Simulation summary

C<sub>10</sub>H<sub>8</sub>Cl<sub>2</sub>CoN<sub>2</sub> (P-1, triclinic) was studied in r²SCAN+rVV10, where its energy above hull equals 216 meV/atom, its cohesive energy equals 5.07 eV/atom and its density equals 1.88 g/cm³.
NiSb<sub>2</sub>O<sub>6</sub> (P321, trigonal) was studied in HSE06 hybrid DFT, where its theoretical least direct gap equals 1.80 eV and its theoretical band gap with spin-orbit coupling equals 1.80 eV. In experiments on NiSb2O6 (tetragonal trirutile, P42/mnm), the band gap is 3.2 eV (powder, nanostructure, UV-vis absorption).
Within r²SCAN+rVV10, C<sub>6</sub>H<sub>10</sub>N<sub>2</sub>O<sub>4</sub> (Ibam, orthorhombic) is found to have an energy above hull of 146 meV/atom, a cohesive energy of 4.63 eV/atom and a density of 1.70 g/cm³.
KSrSb (P4/nmm, tetragonal) was studied in r²SCAN+rVV10, where its electron mass (in the ab plane) equals 0.29 m_e and its electron mass (along c) equals 0.46 m_e.
Within HSE06 hybrid DFT, Sr3Cu2Sc2O5Se2 (I4/mmm) is found to have a theoretical band gap of 2.75 eV. Measurements on it find a band gap of 2.9 eV.
LaMo3(BO3)4 (R32) was studied in r²SCAN+U, where its quadrupole coupling size (Mo) equals 1.04 MHz and its highest NQR line (Mo) equals 0.302 MHz.
Within r2SCAN meta-GGA, Fe<sub>6</sub>PdPt (Cmmm, orthorhombic) is found to have an elastic constant (C11) of 187 GPa, an elastic constant (C12) of 175 GPa, an elastic constant (C13) of 179 GPa, an elastic constant (C22) of 279 GPa, an elastic constant (C23) of 105 GPa and an elastic constant (C33) of 280 GPa.
Within r2SCAN meta-GGA, ZnGa5Al (P4/mmm) is found to have a mean Bader basin volume (Zn) of 16.3 Å³, a mean Bader basin volume (Ga) of 18.7 Å³ and a mean Bader basin volume (Al) of 13.7 Å³.
Nb<sub>2</sub>O<sub>5</sub> (P2<sub>1</sub>/m, monoclinic) was studied in r²SCAN+rVV10, where its electron mass (along b) equals 0.75 m_e, its electron mass (along a) equals 0.84 m_e and its electron mass (along c) equals 24 m_e. In the lab, Nb2O5 (α) shows an electron mass of 4 m_e (oxygen-deficient, n-type, Seebeck effect).
Within r²SCAN+rVV10, C<sub>13</sub>H<sub>18</sub>BrNO<sub>2</sub>S (P-1, triclinic) is found to have a mean Bader basin volume (C) of 9.4 Å³, a mean Bader basin volume (H) of 6.5 Å³, a mean Bader basin volume (O) of 17.9 Å³, a mean Bader basin volume (N) of 13.0 Å³, a mean Bader basin volume (S) of 5.5 Å³ and a mean Bader basin volume (Br) of 37.1 Å³.
Within r2SCAN meta-GGA, La<sub>2</sub>Au<sub>6</sub>Si<sub>3</sub> (P-62m, hexagonal) is found to have a states at the Fermi level of 0.41 per eV per atom.
Cs<sub>2</sub>HgNbBr<sub>6</sub> (R-3m, rhombohedral) was studied in r²SCAN+rVV10, where its formation energy equals -1.32 eV per atom.
Within r²SCAN+rVV10, Hg<sub>5</sub>Re<sub>2</sub>O<sub>10</sub> (P2<sub>1</sub>/c, monoclinic) is found to have an elastic constant (C46) of 9.9 GPa.
ScIrAu<sub>2</sub> (P4/mmm, tetragonal) was studied in r2SCAN meta-GGA, where its mean Bader basin volume (Sc) equals 9.6 Å³, its mean Bader basin volume (Ir) equals 19.6 Å³ and its mean Bader basin volume (Au) equals 18.6 Å³.
Within r2SCAN meta-GGA, NiPtGa (Pnma, orthorhombic) is found to have a reflectance (450 nm) of 47 %, a reflectance (550 nm) of 57 %, a reflectance (633 nm) of 60 % and a reflectance (650 nm) of 61 %.
Within r2SCAN meta-GGA, Zr<sub>2</sub>IrIn (P4/mmm, tetragonal) is found to have an absorption of a small sphere in water (400 to 700 nm) of 12 μm²/μm³ and an absorption of a small sphere in water (700 to 1350 nm) of 4.2 μm²/μm³.